Simulation summary

Ta5Pd2 (space group I4/mmm), +2.4% biaxial strain in the (001) plane by DFT (r2SCAN) -> lattice parameter a 3.364 angstrom, lattice parameter c 21.53 angstrom, calculated density 15.24 g/cm3, mean nearest-neighbour distance 2.792 angstrom, shortest center-to-vertex distance in the Pd coordination polyhedron 2.739 angstrom, longest Pd bond length in the first coordination shell 3.364 angstrom
SnPdZr (space group F-43m), (111)-plane biaxial strain: +1% by DFT (r2SCAN) -> lattice parameter a 6.389 angstrom, calculated density 8.060 g/cm3, mean nearest-neighbour distance 2.743 angstrom, shortest center-to-vertex distance in the Zr coordination polyhedron 2.741 angstrom, longest Zr bond length in the first coordination shell 2.775 angstrom, ε⊥ (normal to the (111) plane) -0.736 % [experiment: unstrained SnPdZr (AgAsMg type, F-43m): density 8.32 g/cm³ (powder, X-ray density); unstrained SnPdZr (F-43m): a = 6.321 Å (diffraction)]
SnCsF2Br (space group Cm), ε_[010] = +0.75%, uniaxial by DFT-PBEsol -> lattice parameter a 7.013 angstrom, cell parameter along the b axis 7.186 angstrom, lattice parameter c 6.014 angstrom, calculated density 4.107 g/cm3, mean nearest-neighbour distance 2.408 angstrom, shortest center-to-vertex distance in the Sn coordination polyhedron 2.060 angstrom
YSeI (space group Pmmn) by HSE06+D3 -> lattice parameter a 4.226 angstrom, cell parameter along the b axis 5.612 angstrom, lattice parameter c 9.191 angstrom, calculated density 4.492 g/cm3, mean nearest-neighbour distance 2.895 angstrom, shortest center-to-vertex distance in the I coordination polyhedron 3.027 angstrom
theta-Al2O3 (space group C2/m), ε_[010] = -1.5%, uniaxial by DFT (r2SCAN) -> lattice parameter a 11.88 angstrom, cell parameter along the b axis 2.866 angstrom, lattice parameter c 5.618 angstrom, calculated density 3.647 g/cm3, mean nearest-neighbour distance 1.781 angstrom, shortest center-to-vertex distance in the Al coordination polyhedron 1.748 angstrom [experiment: Al2O3 (C2/m): a = 11.854, b = 2.904, c = 5.622 Å (neutron powder diffraction, on the paper's own axes); unstrained Al2O3 (θ, monoclinic, C2/m): density 3.56 g/cm³]
PdPtCo2Si2 (space group P4mm), ε_[110] = +0.75%, uniaxial by DFT (r2SCAN) -> lattice parameter a 3.571 angstrom, lattice parameter c 5.921 angstrom, calculated density 10.46 g/cm3, mean nearest-neighbour distance 2.293 angstrom, shortest center-to-vertex distance in the Pd coordination polyhedron 2.363 angstrom, longest Pd bond length in the first coordination shell 2.985 angstrom
CdZn3Te4 (space group P-4m2), +1.6% biaxial strain in the (001) plane by DFT (r2SCAN) -> lattice parameter a 4.460 angstrom, lattice parameter c 12.29 angstrom, calculated density 5.565 g/cm3, mean nearest-neighbour distance 2.689 angstrom, shortest center-to-vertex distance in the Cd coordination polyhedron 2.820 angstrom, longest Cd bond length in the first coordination shell 2.820 angstrom
TiGeO4 (space group Pmc21) by DFT (r2SCAN) -> lattice parameter a 3.656 angstrom, cell parameter along the b axis 8.544 angstrom, lattice parameter c 4.856 angstrom, calculated density 4.040 g/cm3, mean nearest-neighbour distance 1.814 angstrom